DFT results

RPBE predicts that a (100)-oriented surface of CaMg8Cu4 (I4/mmm) has a RPBE adsorption energy of O of -2.09 eV.
DFT (r2SCAN) predicts that Ti3CrCo2 (Cmmm) (no spin) has a formation energy per atom of -0.18 eV per atom.
r2SCAN+rVV10 predicts that Mg2Cd3TeS4 (I-4m2) has an elastic shear modulus of 16 GPa and a modulus of elasticity of 44 GPa.
DFT (r2SCAN) predicts that Ti4GaN2 (P6_3/mmc) (remark: the magnetic order is undecided) has a maximum local magnetic moment of 0.21 μ_B, a spontaneous magnetization of 0.00 T, an absolute value of the spin polarization at EF of 0.00 % and an energetic preference for ferromagnetism over the lowest-lying alternative ordering of -2 meV per magnetic atom.
hybrid DFT (HSE06) predicts that LiNbO3-type FeScO3 has a maximum local magnetic moment of 3.94 μ_B, a spontaneous magnetization of 0.00 T and an energetic preference for ferromagnetism over the lowest-lying alternative ordering of -155 meV per magnetic atom. Experiment gives it an ordered moment of 3.71 μB (for Fe, 5 K, neutron powder diffraction).
DFT (r2SCAN) predicts that fluorite HfO2 has a formation energy per atom of -3.79 eV per atom. Experimentally, HfO2 (phase not stated) has a formation enthalpy of -1118 kJ/mol (298 K).
DFT (r2SCAN) predicts that Nb3P (P4_2/n) (no spin) has a formation energy per atom of -0.73 eV per atom.
DFT (r2SCAN) predicts that the dilute limit of Mg doping in MgV47N24 (Cm) has an impurity solution enthalpy of 1.07 eV, an E_sol(dopant) at the solubility limit of 1.15 eV, a dopant relaxation volume of 2.8 Å^3 and a solute-vacancy binding energy of 0.51 eV.
r2SCAN, averaged at 300 K, over all directions predicts that Zn3BeO4 (I-42m) has an average hole effective mass of 1.69 m0.
r2SCAN+rVV10 gives Nb3Mo7 (C2/m) a formation energy per atom of -0.10 eV per atom.
r2SCAN+D4 predicts that Ti3Se2S4 (P3m1) has a formation energy per atom of -1.45 eV per atom.
DFT (r2SCAN) gives Fe4Ti2O9 (P-3) (remark: the magnetic order is undecided) a maximum local magnetic moment of 3.71 μ_B, a spontaneous magnetization of 0.61 T and an energetic preference for ferromagnetism over the lowest-lying alternative ordering of -128 meV per magnetic atom.
hybrid DFT (HSE06) gives Sc2GeTe4 (R-3m) a computed min. direct gap of 1.55 eV and a computed SOC-corrected band gap of 1.15 eV.
r2SCAN+U predicts that Li4Ni3Sn3Sb2O16 (Cm) has a first-stage gravimetric O2 release capacity of 1.0 %.
HSEsol gives Mg5Se4S (Cmc21) a computed min. direct gap of 3.63 eV, a volumetric mass density of 3.10 g/cm³ and an energy relative to competing phases of 34 meV/atom.
r2SCAN+rVV10 gives a (010)-oriented surface of ZnC4H2O4·2H2O (Cc) a specific surface energy of 0.29 J/m².